Calculated properties

With DFT-r2SCAN, we obtain for MnLi2SiO4 (Pmn21, No. 31) a largest atomic spin magnetic moment of 4.226 μB.
With r2SCAN+rVV10, we obtain for Ba2CoReO6 (Fm-3m) (remark: not the ground state) a largest atomic spin magnetic moment of 2.389 μB.
Calculations on a (10-10) film of Ti2WO6 (thickness: approx. 13 Å, indexing: ordered cell, substitution: Mo for outermost Ti) with HISS yield a largest atomic spin magnetic moment of 1.315 μB.
Calculations on RuLaBa2S6 (Fm-3m, No. 225) with DFT-r2SCAN (remark: not the ground state; doubtful) yield a largest atomic spin magnetic moment of 1.558 μB.
With DFT-r2SCAN, we obtain for IrSr3LiO6 (R-3c, No. 167) a largest atomic spin magnetic moment of 0.957 μB.
With LDA+U, we obtain for a sheet of CoTeMoO6 (P21212) (1 layer) (remark: not the ground state) a largest atomic spin magnetic moment of 2.630 μB.
With DFT-r2SCAN, we obtain for kagome-staircase V2Ni3O8 a largest atomic spin magnetic moment of 1.640 μB. As measured, V2Ni3O8 (Cmce) has an ordered moment of 2.28 μB (single crystal, for Ni, 0.1 K, single-crystal neutron diffraction).
With DFT-r2SCAN, we obtain for P substituting for O (P_O) in MgHOF (Pnma, No. 62) (1-in-8 replacement) (remark: doubtful: two programs disagree under PBEsol) a largest atomic spin magnetic moment of 0.381 μB.
With DFT-r2SCAN, we obtain for Re substituting for Mg (Re_Mg) in Mg2C3 (Pnnm, No. 58) (with 4.17% rhenium) (remark: doubtful) a largest atomic spin magnetic moment of 0.358 μB.
With BEEF-vdW, we obtain for Fe2CuAgO4 (P-6m2, No. 187) (remark: doubtful: the moment doesn't fit the electron count, so bands are partly filled on this k-mesh) a largest atomic spin magnetic moment of 3.945 μB.
Calculations on Li6CoO4 (P42/nmc) with AM05+U yield a largest atomic spin magnetic moment of 2.604 μB.
With DFT-PBEsol, we obtain for MnK2I5 (I4mm, No. 107) a largest atomic spin magnetic moment of 3.770 μB.
Calculations on CrSrF5 (C2/c, No. 15) with DFT-PBEsol yield a largest atomic spin magnetic moment of 2.464 μB.
With DFT-HSE06, we obtain for a BiFeBa2O6(110) slab (Fm-3m, No. 225) (t_film = 8.7 Å) (remark: not the ground state) a largest atomic spin magnetic moment of 4.136 μB.
With optPBE-vdW, we obtain for VMgO2 (C2/m, No. 12) a largest atomic spin magnetic moment of 2.295 μB.
With DFT-r2SCAN, we obtain for a RhCoF6(11-20) slab (R-3, No. 148) (t_film = 5.0 Å) a largest atomic spin magnetic moment of 2.968 μB.
With DFT-r2SCAN, we obtain for a Cd2EuSb2(10-11) slab (P-3m1, No. 164) (t_film = 10.7 Å) a largest atomic spin magnetic moment of 6.965 μB.
Calculations on N substituting for O (N_O) (site 2 of 2) in LuH2O2Cl (Pnma, No. 62) (with 6.25% nitrogen) with DFT-HSE06 (remark: doubtful: the result may have an error that comes from the set-up or the analysis) yield a largest atomic spin magnetic moment of 0.256 μB.
Calculations on TaCoBa4O8 (Cmmm, No. 65) with DFT-PBEsol yield a largest atomic spin magnetic moment of 0.000 μB.
With r2SCAN+rVV10, we obtain for the (11-20) surface of BaReF6 (R-3m) (7.5 Å film) a largest atomic spin magnetic moment of 1.725 μB.
With r2SCAN+rVV10, we obtain for an AlPtMnTi(110) slab (F-43m, No. 216) (t_film = 6.3 Å) a largest atomic spin magnetic moment of 4.208 μB.
With HISS, we obtain for a NiSeO3(100) slab (Pnma, No. 62) (t_film = 5.8 Å) (remark: not the ground state) a largest atomic spin magnetic moment of 1.764 μB.
Calculations on an InNi2Np2(100) slab (P4/mbm, No. 127) (t_film = 3.5 Å) with DFT-PBEsol (remark: not the ground state; doubtful: the result may have an error that comes from the set-up or the analysis) yield a largest atomic spin magnetic moment of 3.532 μB.
Calculations on VMgI4 (R-3m, No. 166) with rVV10 yield a largest atomic spin magnetic moment of 2.783 μB.
With HLE16, we obtain for Cl substituting for S (Cl_S) in Al2Cu2STe3 (C2, No. 5) (1-in-4 replacement) a largest atomic spin magnetic moment of 0.159 μB.
With DFT-r2SCAN, we obtain for Na3CrCl6 (P-31c) a largest atomic spin magnetic moment of 2.834 μB.
Calculations on the (101) surface of MnFe2F8 (I-42m) (13.0 Å film) with DFT-r2SCAN (remark: not the ground state) yield a largest atomic spin magnetic moment of 4.453 μB.
Calculations on AlMnYS4 (Imma, No. 74) with r2SCAN+rVV10 (remark: not the ground state) yield a largest atomic spin magnetic moment of 4.490 μB.
With v2-sregTM, we obtain for Sn substituting for Ti (Sn_Ti) (next to 3 C and 3 N) in Mo2Ti2CN3 (P3m1, No. 156) (1-in-8 replacement) a largest atomic spin magnetic moment of 0.166 μB.
With DFT-PBEsol, we obtain for FeAg2GeSe4 (Pm, No. 6) (remark: doubtful: it relaxed to a cell whose proportions differ from the given one's by over 8%) a largest atomic spin magnetic moment of 3.006 μB.
With DFT-r2SCAN, we obtain for a (110) film of AlNiPt2Co2 (thickness ~8 Å, B replacing the outermost Al atoms) a largest atomic spin magnetic moment of 2.236 μB.
Calculations on a neutral Cl interstitial in elpasolite Cs2NaLaCl6 (Fm-3m) (30-atom cell) with DFT-r2SCAN (remark: doubtful: the cell's symmetry or starting geometry may have kept it from a lower structure) yield a largest atomic spin magnetic moment of 0.415 μB.